Task: estimate the MACE-MPA-0 (machine-learned potential) result for intermetallic Fe3CoNi2 [P4/mmm, No. 123].
Answer: G_VRH 63.08 GPa, Young's modulus E in the Hill approximation 167.3 GPa, second-order elastic constant C11 277.6 GPa, second-order elastic constant C12 60.75 GPa, second-order elastic constant C13 134.1 GPa and second-order elastic constant C33 231.8 GPa

Q: What does GGA-PBEsol give for the (100) surface of Ti2GaSeS2 [C2] (14.1 Å film)?
A: The work function Φ is 5.16 eV.

Task: estimate the GGA-PBE result for the neutral V_Sn defect in β-tritin tetranitride (28-site supercell).
Answer: total magnetization of the cell 4 Bohr magnetons

Task: estimate the DFT-LDA result for a two-dimensional structure of Pt2Se3Te [P3m1, No. 156] (1-layer) (remark: doubtful).
Answer: ionization potential (IP) 5.19 eV

Task: estimate the HSE06@PBE result for the (11-20) surface of Cd3SeTe2 [P3m1] (4.6 Å film).
Answer: ionization potential (IP) 6.00 eV

Q: What does GGA-PBEsol give for a two-dimensional structure of ZrTiSeS2O3 (remark: doubtful: the cell and its end members may not have kept one structure)?
A: The E_mix (reference: ZrTiSeS5 and ZrTiSeO5 sheets of the same type) is 157.3 meV per atom.

Q: What does GGA-PBEsol give for B1 cerium monotelluride?
A: The DOS near EF (about ±0.2 eV) is 3.831 states/eV per atom, the mean carrier speed at the Fermi energy is 1.000 10⁵ m/s, the degree of spin polarisation around EF is 73.97 % and the maximum local spin moment is 0.777 Bohr magnetons.
In experiments on it, the ordered moment is 0.2 μB (NaCl structure, for Ce).

Q: What does r²SCAN give for the neutral N_i defect in YGa2N3 (yttrium gallium nitride) [P3m1, No. 156] (24-site supercell)?
A: The displacement d_max of the most displaced host atom is 0.430 Å.

Task: estimate the GGA-PBE result for the P_S defect (next to 3 Re) in MoRe3S4Te4 [R3m, No. 160] (1/8 substitution) (remark: doubtful).
Answer: DOS near EF (about ±0.4 eV) 0.350 states/eV per atom

Q: What does PBE+D3(BJ) give for the neutral Cd_Zn defect (site 2 of 2) in Zn3CdAs8 (zinc cadmium arsenide) [C222, No. 21] (24-site supercell)?
A: The computed largest gap near EF is 0.310 eV and the computed HOMO-LUMO gap is 0.310 eV.

Task: estimate the rVV10 result for Th2Se3S3 [Pm, No. 6].
Answer: bulk modulus K 34 GPa

Q: What does GGA-PBE give for GeSi5(100) surface [Imm2, No. 44] (7.7 Å thick hydrogen-passivated film)?
A: The ionization potential (IP) is 4.72 eV.

Task: estimate the GGA-PBE result for WC-type molybdenum mononitride(11-20) surface [P-6m2, No. 187] (slab thickness = 7.2 Å).
Answer: γ_surf 1.92 J/m²

Task: estimate the TPSS result for rutile tin(IV) oxide (remark: doubtful: it includes the strain energy of another functional's geometry).
Answer: E_f -1.81 eV/atom
In the lab, it shows a formation enthalpy of -577.6 kJ/mol (298 K).

Q: What does GGA-PBEsol give for the Cu_Ni defect in CoNiGeSi [Pmm2, No. 25] (x_Cu = 12.5%) (remark: doubtful: the average over energy may be far from the value at the Fermi level itself, and can even change the other way)?
A: The DOS near EF (about ±0.4 eV) is 0.573 states/eV per atom.

Task: estimate the GGA-PBE result for stannite copper cadmium germanium selenide.
Answer: computed largest gap near EF 0.254 eV and computed HOMO-LUMO gap 0.000 eV
When Cu2CdGeSe4 (I-42m) is measured, the band gap is 1.14 eV (powder, external quantum efficiency edge).